First-principles data

| formula | symmetry | case | theory | remark | result | experiment |
|---|---|---|---|---|---|---|
| ZrVW | Imma | - | rev-vdW-DF2 | - | density of states within about 0.2 eV of the Fermi level 1.142 states/eV per atom | - |
| NbW2 | P-3m1 | - | DFT-PBE | - | density of states within about 0.2 eV of the Fermi level 0.444 states/eV per atom; mean Fermi velocity 8.201 10⁵ m/s | - |
| TiNbC2 | P4/mmm | at 1.5 GPa | revPBE | - | volume 10.8 Å³ per atom | - |
| In2GaPAs2 | Imm2 | - | PET-OMat-S (machine-learned potential) | - | elastic Debye temperature 271.6 K | - |
| MgInAlO4 | R3m | at 4 GPa | DFT-PBE | - | volume 11.4 Å³ per atom | - |
| B2SbP | P-4m2 | - | DFT-PBE | - | elastic Debye temperature 639.0 K | - |
| TaCrN2 | Imm2 | - | DFT-PBE | - | volume 9.7 Å³ per atom | - |
| Ta2Nb2AsN3 | C2 | - | PET-OMAD-S (machine-learned potential) | without LO-TO splitting | top optical phonon 523 cm⁻¹ | - |
| Cs2SbCl6 | I41/amd | -4.5% biaxial strain in the (100) plane | DFT-PBEsol | doubtful | longest distance from Cs to its first shell of neighbours 3.708 Å | - |
| YSc3InN5 | Cm | uniaxial [010] strain of +3.6% | DFT-r2SCAN | - | mean electron mass 0.42 electron masses | - |
| GaI3O9 | P6_3 | +2.4% (0001) biaxial strain | DFT-PBE | - | strain normal to the (0001) plane -2.741 % | - |
| TeMoO6 | P2_1/m | at the lattice parameters of WMoO6 | HSEsol | - | calculated band gap 0.00 eV | - |
| Mo2Ti3N5 | Immm | - | DFT-r2SCAN | - | density of states within about 0.2 eV of the Fermi level 0.386 states/eV per atom | - |
| Hf3Zr2N5 | R-3m | +3% uniaxial strain along [010], other dimensions held | DFT-PBE | - | density of states within about 0.2 eV of the Fermi level 0.326 states/eV per atom; energy relative to the unstrained cell 14.32 meV/atom; uniaxial stress, positive in tension 12.76 GPa | - |
| cubic Cs3Sb | Fm-3m | -1.2% uniaxial strain along [110] | GLLB-SC | doubtful | hole mass (harmonic mean over directions) 0.999 m_e | - |
| La2MnAlO6 | P4/mmm | - | DFT (LDA) | - | density 7.124 g/cm³; mean distance to the nearest neighbour 2.028 Å; lattice constant a 3.757 Å; lattice constant c 7.524 Å; mean distance from the Mn site to its 6 nearest neighbours 1.886 Å | - |
| GeSnSTe | P4/mmm | at 8 GPa | DFT-PBE | - | volume 23.7 Å³ per atom | - |
| BaSrNb2O6 | P4/mmm | - | rSCAN | - | density of states at the Fermi level 0.252 states/eV per atom | - |
| Zr2CS MAX phase | P6_3/mmc | at 2.5 GPa | DFT-PBEsol | - | volume 14.8 Å³ per atom | Zr2CS (P63/mmc) at ambient pressure: volume 15.12 Å³/atom (diffraction) |
| KGdIr2Se6 | P4/mmm | biaxially strained by +2.4% in the (001) plane, cell otherwise fixed | DFT-PBE | - | density of states within about 0.2 eV of the Fermi level 0.806 states/eV per atom; spin polarisation near the Fermi level -1.91 %; mean in-plane stress, positive in tension 3.261 GPa | - |
| LiMn5O7F | R3m | - | PBE+U | - | energy of formation -2.15 eV per atom | - |
| Au2Zn | Fd-3m | - | DFT-PBEsol | - | volume 18.6 Å³ per atom | - |
| 2H-CuInO2 | P6_3/mmc | - | PET-OMAD-S (machine-learned potential) | - | volume 13.7 Å³ per atom | CuInO2 (R-3m): volume 13.60 Å³/atom (diffraction) |
| Al2PAs | Pm | - | PBE+D3 | - | hole mass (harmonic mean over directions) 0.286 m_e | - |
| InGaSeTe | Pbcm | - | DFT (LDA) | doubtful: it includes the strain energy of another functional's geometry | energy of formation -0.34 eV per atom | - |
| CaCdPF | P4/nmm | - | optB88-vdW | - | bulk modulus 63 GPa | - |
| L12 FeNi3 | Pm-3m | uniaxial [111] strain of +1.5% | DFT-r2SCAN | - | calculated band gap 0.00 eV | - |
| B2 NbRu | Pm-3m | - | DFT-PBEsol | - | lattice constant a 3.137 Å; density 10.43 g/cm³; mean distance to the nearest neighbour 2.717 Å; shortest distance from Ru to another atom 2.717 Å | a = 3.185 Å (β austenite, B2, high-temperature phase) |
| LaScO3 | I4/mcm | at 2.5 GPa | DFT-PBEsol | - | lattice constant a 5.617 Å; lattice constant c 8.080 Å; density 6.040 g/cm³; mean distance to the nearest neighbour 2.128 Å; shortest distance from La to its first shell of neighbours 2.457 Å; longest distance from La to its first shell of neighbours 2.457 Å | LaScO3 (perovskite, Pnma) at ambient pressure: density 5.786 g/cm³ (from unit-cell volume) |
| Ta2NbVO10 | Pm | +1% (100) biaxial strain | PET-OMat-S (machine-learned potential) | - | energy relative to the unstrained cell 3.380 meV/atom; mean in-plane stress, positive in tension 3.897 GPa | - |
| alpha-WO3 | P4/ncc | +3% (100) biaxial strain | DFT-PBE | - | lattice constant c 8.208 Å; density 6.487 g/cm³; mean distance to the nearest neighbour 1.841 Å; shortest distance from O to its first shell of neighbours 1.758 Å; longest distance from O to its first shell of neighbours 1.923 Å; strain normal to the (100) plane -1.558 % | unstrained WO3 (P21/c): density 7.16 g/cm³; unstrained WO3 (P4/ncc): a = 5.288, c = 7.863 Å (diffraction) |
| Hf2Zr2NbN5 | I4/mmm | +1% biaxial strain in the (110) plane | DFT-PBE | - | volume 11.9 Å³ per atom | - |